Computed values

triclinic SnGeSi2O8 in P1, uniaxial strain ∥ [001]: +1.5% by DFT (PBE) → computed E_gap 3.19 eV
MoZrTaS6, sheet by WC → computed E_gap 0.00 eV
TaNbO5 in Pm, +2% uniaxial strain along [001], other dimensions held by DFT (PBE) → computed E_gap 2.03 eV
trigonal Ge2SbInS5 in P3m1 by r2SCAN+rVV10 (remark: doubtful: the gap is so narrow that the bands may be crossed or inverted) → computed E_gap 0.05 eV
tetragonal potassium platinum nickel hydride (K4PtNiH4) in P4/mmm, -3% uniaxial deformation along [110], cell otherwise fixed by DFT (PBEsol) (remark: doubtful: the gap is so narrow that the bands may be crossed or inverted) → computed E_gap 0.06 eV
rhombohedral iridium cobalt silicide (IrCo3Si4) in R3, +2% uniaxial deformation along [0001], cell otherwise fixed by r2SCANh → computed E_gap 0.00 eV
trigonal tungsten molybdenum nitride (W2MoN3) in P3m1 by r2SCAN+rVV10 → computed E_gap 0.00 eV
tetragonal BaZrO2Se in P4/mmm, under an applied pressure of 10 GPa by HSE06@PBE → computed E_gap 2.71 eV
cubic potassium bromide in F-43m by DFT (PBEsol) → computed E_gap 4.35 eV; vs expt.: KBr (Fm-3m): band gap = 7.6 eV
indium gallium sulfide (InGaS2), freestanding sheet, uniaxial strain of +3% in the sheet plane, transverse to the shortest primitive vector, no Poisson relaxation by PBE0@PBE → computed E_gap 3.21 eV
germanium monoxide, freestanding sheet by HSE06 hybrid DFT → computed E_gap 3.33 eV
tetragonal cesium rubidium tin chloride (CsRbSn2Cl6) in P4/mmm by vdW-DF-cx → computed E_gap 0.64 eV
Ti3Co3GeSi2 in P-62m, -0.8% biaxial strain in the (0001) plane by DFT (PBE) → computed E_gap 0.00 eV
tetragonal zirconium germanate in P-4m2 by HSEsol → computed E_gap 2.29 eV
trigonal CdZnSeTe in P3m1, -0.5% equibiaxial strain in (0001) by r2SCAN meta-GGA → computed E_gap 0.35 eV
trigonal SnGe3O8 in P3m1 by PBE0@PBE → computed E_gap 4.57 eV
Ti in I4/mmm by DFT-LDA → computed E_gap 0.00 eV; vs expt.: Ti (P63/mmc): band gap = 0 eV (a metal, no gap)
bromellite (beryllium oxide) by PBE0 → computed E_gap 10.08 eV; vs expt.: band gap = 10.6 eV
stishovite (silica), under an applied pressure of 4 GPa by HSE06@PBE → computed E_gap 7.77 eV; vs expt.: SiO2 (P42/mnm) at ambient pressure: optical gap = 8.75 eV (single crystal, 290 K, optical absorption threshold)
orthorhombic tungsten molybdenum sulfide (WMoS4) in Pmn2_1 by DFT-LDA → computed E_gap 0.00 eV; vs expt.: WMoS4 (alloy, P63/mmc): band gap = 1.4 eV (photoluminescence at ambient conditions)
BeZnSeTe in P3m1, -3% biaxial strain in the (0001) plane by HSE06@PBE → computed E_gap 1.69 eV
tetragonal barium zirconium titanium oxide (Ba2ZrTiO6) in P4/mmm by HSE06 hybrid DFT → computed E_gap 3.63 eV; vs expt.: Ba2ZrTiO6 (alloy, Pm-3m): band gap = 3.3 eV (diffuse reflectance)
hexagonal YPbPI2 in P-6m2 by PBE0 → computed E_gap 1.75 eV
rhombohedral lanthanum vanadite in R-3c, shear strain of +1.5% between the [11-20] and [1-100] directions by AM05 → computed E_gap 0.00 eV; vs expt.: unstrained LaVO3 (perovskite, Pnma): optical gap = 1.0 eV (approximate value)
orthorhombic zirconium silicate in Pmc2_1 by HSEsol → computed E_gap 6.06 eV; vs expt.: ZrSiO4 (amorphous): band gap = 6.0 eV
WP2 in C2/m, -1.2% uniaxial strain along [001] by DFT-LDA → computed E_gap 0.00 eV; vs expt.: unstrained WP2 (Cmc21): band gap = 0 eV (a metal, no gap)
cubic hafnium cobalt silicide (HfCoSi) in F-43m, (110) biaxial strain, ε∥ = -2.25%, ε⊥ = 0 by DFT (PBEsol) → computed E_gap 0.00 eV
SrPbZr2O6 in I-42m, +3% biaxial strain in the (001) plane by HSE03 → computed E_gap 4.27 eV
tetragonal zinc selenide in P4/nmm by PBE+D4 → computed E_gap 1.56 eV; vs expt.: ZnSe (F-43m): band gap = 2.69 eV (bulk, UV-Vis absorption)
orthorhombic hydrogen in Cmmm by GW (G0W0@LDA) → computed E_gap 14.08 eV; vs expt.: H2 (solid, P63/mmc): band gap = 15.0 eV (solid molecular hydrogen)
ScGeSbTe4, freestanding sheet by r2SCAN meta-GGA → computed E_gap 0.39 eV
rhombohedral silver bismuth oxide (Ag3BiO3) in R3c by PBEsol+D3(BJ) → computed E_gap 1.60 eV